Computed values

DFT (r2SCAN) predicts that tetragonal Fe3HfTa2 in P4/mmm has a CIELAB lightness L* of 78, a color coordinate a* of 0.00, a CIELAB yellow-blue coordinate b* of 0.00 and a chroma C* of 0.00.
r2SCAN+rVV10 predicts that cubic Cu3Te4W in P-43m has an E_form of 0.0 eV/atom.
DFT (r2SCAN) gives hexagonal Ga2Gd3HgMg3 in P-62m a cell volume per atom of 23 Å³ per atom.
DFT (r2SCAN) predicts that tetragonal AgGe4Pt3Y2 in P-4m2 has a nearest-neighbour Pt–Ge distance of 2.42 angstrom, a nearest-neighbour Ag–Ge distance of 2.57 angstrom and a nearest-neighbour Y–Ge distance of 3.23 angstrom.
DFT (r2SCAN) gives orthorhombic CoMn5 in Cmmm a cell volume per atom of 14 Å³ per atom.
DFT (r2SCAN) predicts that Y2ZnSi3 in Imm2 has a plasma frequency ωp of 2.78 eV, an rms Fermi velocity ⟨v_F²⟩^(1/2) of 5.66 ×10⁵ m/s, an electrical resistivity times electron MFP of 38.7 ×10⁻¹⁶ Ω m², a ħω_p,min of 2.48 eV, a Drude plasma energy (maximum over directions) of 3.14 eV and a product of resistivity and electron mean free path along the most favourable axis of 33.8 ×10⁻¹⁶ Ω m².
r2SCAN+rVV10 shifted to the HSE06 gap predicts that BaSnS2 in P21/c has a calculated onset–gap separation (E_onset − E_gap) of 0.22 eV, a photon energy at which the direct absorption coefficient reaches 10 μm⁻¹ of 2.87 eV, an α at 589 nm (direct transitions only) of 0.00 per μm and an ideal solar cell efficiency for a 0.5 μm thick absorber with direct absorption only of 9.7 %.
DFT (r2SCAN) predicts that tetragonal EuGe3Rh in I4mm has a shear modulus of 43.2 GPa, a Young's modulus of elasticity of 113 GPa, a Poisson's ratio (μ) of 0.30, a density ρ of 8.04 g/cc, a bulk modulus (K) of 96.0 GPa and a universal elastic anisotropy (AU) of 0.04. In the lab, it shows a bulk modulus of 73 GPa (powder, synchrotron XRD in helium).
r2SCAN + SOC gives orthorhombic Au2BaSe4Si in I222 a spin splitting ΔEVB of 17 meV, a k-linear spin-splitting coefficient of the valence band of 0.32 eV Å, a spin splitting ΔCB of 0.00 meV and a conduction-band spin-splitting coefficient α of 0.18 eV Å.
DFT (r2SCAN) predicts that cubic Ni4ZnZr in F-43m has a calculated band-gap energy of 0.0 eV.
DFT (r2SCAN) predicts that orthorhombic AgO6Pt3 in Cmmm has a net magnetization of 0.1 μB/atom.
DFT (r2SCAN) gives orthorhombic Al2S5Sn2 in Pna2_1 a mean Bader charge on aluminum atoms of 2.34 e, a mean Bader charge on tin atoms of 1.08 e and a mean Bader charge on sulfur atoms of -1.37 e.
DFT (r2SCAN) gives Ra2Si5N8 in Pmn21 a distance to the convex hull of 13 meV atom⁻¹, an energy of cohesion of 5.60 eV/atom, a density ρ of 6.04 g/cc and a spin-orbit-corrected formation energy per atom of -1.294 eV/atom.
DFT (r2SCAN) gives orthorhombic IrSi3Sr2 in Fmmm an abs. cross section per particle volume (small sphere in water, 400–700 nm) of 18 μm²/μm³ and an abs. cross section per particle volume (small sphere in water, 700–1350 nm) of 4.7 μm²/μm³.
DFT (r2SCAN) predicts that orthorhombic Al6CoIr5 in Cmmm has a C44 of 143 GPa, a C55 of 144 GPa and a C66 of 93.5 GPa.
DFT (r2SCAN) predicts that rhombohedral HfO6Sr4 in R-3c has a mean Bader charge on strontium atoms of 1.57 e, a mean Bader charge on hafnium atoms of 2.57 e and a mean Bader charge on oxygen atoms of -1.47 e.